Crystal	Space group	System	Functional	Remark	Calculated bandgap [eV]	lab value
TaS2Cl2	P-1	-	DD-r2SCANH with spin-orbit coupling	-	2.99	-
wurtsalt ZnZrN2	P3m1	-	hybrid DFT (HSE06)	-	3.22	-
CdPbI4	C2/m	-	hybrid DFT (HSE06)	-	2.79	-
orthorhombic scandium molybdate	-	-	DFT (r2SCAN)	-	4.04	-
CuBiO2	C2/c	-	r2SCAN+rVV10	-	0.95	-
double perovskite ScBa2SbO6	-	-	hybrid DFT (HSE06)	-	5.35	band gap = 4.2 eV (powder, diffuse reflectance)
Hg3SiO5	P2_1/m	-	hybrid DFT (HSE06)	-	1.86	-
IrLi3F6	R3	-	DFT (r2SCAN)	-	3.18	-
CoFeTi	Imma	-	DFT (r2SCAN)	-	0.00	-
alpha-LiAlO2	R-3m	-	r2SCAN+rVV10	-	7.50	-
tetragonal cesium tin bromide	-	-	r2SCAN+rVV10	-	0.64	-
CuRaN	P4_2/mmc	-	r2SCAN+rVV10	-	0.00	-
HgN2O6	Ccce	-	hybrid DFT (HSE06)	-	3.42	-
rock-salt titanium nitride	-	-	DFT (PBE)	-	0.00	band gap = 0 eV (rock-salt (B1), a metal, no gap)
iron monosilicide	Pm-3m	-	DFT (PBE)	-	0.00	FeSi (P213): band gap = 0.06 eV (electrical transport)
Ni2NaP2	I4/mmm	-	DFT (PBE)	-	0.00	-
PtCs2As2	Cmcm	-	hybrid DFT (HSE06)	-	1.42	-
RbSnBr3	P4/mbm	-	r2SCAN+rVV10	-	0.81	-
Tl2MoO4	C2	-	DFT (r2SCAN)	-	3.51	-
TaBa2TlO6	Fm-3m	-	hybrid DFT (HSE06)	-	4.07	-
Tm3Cu4Si4	Immm	no spin	DFT (r2SCAN)	4f levels left out	0.00	-
ScTlS2	R-3m	-	hybrid DFT (HSE06)	-	1.28	ScTlS2 (P63/mmc): band gap = 1.51 eV (optical)
Pt2IrGa	P4/nmm	-	DFT (r2SCAN)	-	0.00	-
CdCs2S2	Ibam	-	r2SCAN+rVV10	-	2.85	-